Simulation summary

According to r2SCAN+rVV10, a (3 1 0)-oriented surface of Hf6NZr3 (space group Cmc2_1) has a γ_surf of 2.20 J/m². According to r2SCAN+rVV10, CsBF4 (caesium tetrafluoroborate) (space group Pnma) has a hole polaron level depth (ε_pol − E_VBM) of 4.84 eV and a self-trapping energy of the hole polaron of 1.854 eV. At the DFT (r2SCAN) level, BaGe2Pd (space group Pmmn) shows a formation energy per atom of -0.67 eV/atom. According to DFT (r2SCAN), Cu2GeS2Te (space group Cc) has a G of 31 GPa and a Young's modulus of 81 GPa. According to HSE06 with spin-orbit coupling, AuBiSb (space group C2) has a calculated energy band gap of 0.00 eV. According to hybrid DFT (HSE06), InS3Sc (space group Cmc2_1) has a formation energy per atom of -1.39 eV/atom. At the DFT (r2SCAN) level, Al24B7FeN32 (space group P1) shows a mean atomic volume of 9.8 A^3/atom. According to DFT (r2SCAN), LaSc15In32O72 (space group P3) has a mean atomic volume of 12.5 A^3/atom. At the DFT (r2SCAN) level, a (1 1 0)-oriented surface of Ge7Ni4Ti4 (space group I4/mmm) (treated as non-magnetic) shows a γ_surf of 1.54 J/m². At the DFT (r2SCAN) level, Ra2Sc2O5 (space group Pbam) shows a mean atomic volume of 16.4 A^3/atom. According to r2SCAN+rVV10, a (1 0 1)-oriented surface of C4OsSc3 (space group Immm) has a WF of 2.86 eV. At the G0W0 with spin-orbit coupling level, chalcopyrite cadmium silicon arsenide (space group I-42d) shows a calculated energy band gap of 1.45 eV. Measurements on it find a band gap of 1.6 eV. At the DFT (r2SCAN) level, a (10-13)-oriented surface of AlIr3Pr2 (space group P6_3/mmc) shows a γ_surf of 1.60 J/m². According to DFT (r2SCAN), Al3As4In (space group P-43m) (remark: no self-trapped carrier was found) has a self-trapping energy of the hole polaron of 0.00 eV. At the the study of a defect (r2SCAN+rVV10, against HSE06's band edges) level, interstitial F in As2Te2Se (space group R-3m) shows a defect formation energy E_f (EF at midgap, most favorable chemical potentials) of 1.13 eV and a formation energy of the interstitial with the Fermi level at midgap, referenced to the pure element of -1.93 eV. According to DFT (r2SCAN), the (112) surface of TiCoSi (space group Pnma) has a γ_surf of 2.39 J/m². According to r2SCAN+rVV10, a (1 3 1)-oriented surface of AsSc3Te2 (space group C2/m) has a WF of 3.46 eV. At the hybrid DFT (HSE06) level, beta-NaFeO2-type magnesium tin nitride shows a calculated min. direct gap of 2.27 eV and a calculated Eg (with SOC) of 2.27 eV. Experimentally, MgSnN2 (alloy, Fm-3m) has a band gap of 2.3 eV. At the r2SCAN+rVV10 level, kappa-phase CoHf9Mo4 shows a G of 56 GPa and a Young's modulus of 149 GPa. According to r2SCAN+rVV10, Ag2CuSr3 (space group Cmcm) has a mass per unit volume of 5.01 g cm⁻³, a signed distance to the hull of all other phases (positive above) of 23 meV atom⁻¹, an energy of cohesion of 2.89 eV/atom and a total DOS at the Fermi energy of 0.60 per eV per atom. At the DFT (r2SCAN) level, CaSnTe2 (space group R-3m) shows a calculated energy band gap of 1.38 eV. According to r2SCAN+rVV10, a (10-10)-oriented surface of NiTi3Zn2 (space group P-3m1) has a γ_surf of 2.13 J/m². At the r2SCAN+U level, tetragonal perovskite O3PbV shows a calculated min. direct gap of 1.86 eV. According to r2SCAN0, O28Si7TcY8 (space group Cm) has a formation energy per atom of -3.43 eV/atom.